Computed values

According to r²SCAN, ZrTaCo₄ (No. 216) has a maximum local magnetic moment of 1.44 μ_B, a μ_0M of 0.72 T, a magnitude of the spin polarization at the Fermi level of 45 % and an E(lowest non-FM order) − E(FM) of 30 meV per magnetic atom.

According to r²SCAN, FeBi (P63/mmc) has a maximum local magnetic moment of 2.85 μ_B, a μ_0M of 0.74 T, a magnitude of the spin polarization at the Fermi level of 20 % and an E(lowest non-FM order) − E(FM) of 25 meV per magnetic atom.

At the HSE06 level, Sr2CuTeO6 (I4/m) shows a maximum local magnetic moment of 0.77 μ_B, a μ_0M of 0.00 T and an E(lowest non-FM order) − E(FM) of -5 meV per magnetic atom. When Sr2CuTeO6 (I4/m) is measured, the ordered moment is 0.69 μB (tetragonal double perovskite, powder, for Cu, 1.5 K, neutron diffraction).

According to HSE06, ZnMnF6 (Fm-3m) has a maximum local magnetic moment of 2.50 μ_B, a μ_0M of 0.00 T and an E(lowest non-FM order) − E(FM) of -2 meV per magnetic atom. In experiments on ZnMnF6 (phase not stated), the saturation moment per atom is 0.359 μB (4.2 K).

According to r²SCAN, TaFePd₆ (No. 123) has a maximum local magnetic moment of 3.59 μ_B, a μ_0M of 0.00 T, a magnitude of the spin polarization at the Fermi level of 0.00 % and an E(lowest non-FM order) − E(FM) of -43 meV per magnetic atom.

At the r²SCAN level, TiCoNi₂ (No. 123) shows a maximum local magnetic moment of 0.95 μ_B, a μ_0M of 0.22 T, a magnitude of the spin polarization at the Fermi level of 87 % and an E(lowest non-FM order) − E(FM) of 58 meV per magnetic atom.

At the r²SCAN level, URh₃B (No. 221) shows a maximum local magnetic moment of 2.08 μ_B, a μ_0M of 0.33 T, a magnitude of the spin polarization at the Fermi level of 94 % and an E(lowest non-FM order) − E(FM) of 59 meV per magnetic atom.

At the HSE06 level, Ga₂VO₄ (No. 74) shows a maximum local magnetic moment of 2.16 μ_B and a μ_0M of 0.00 T.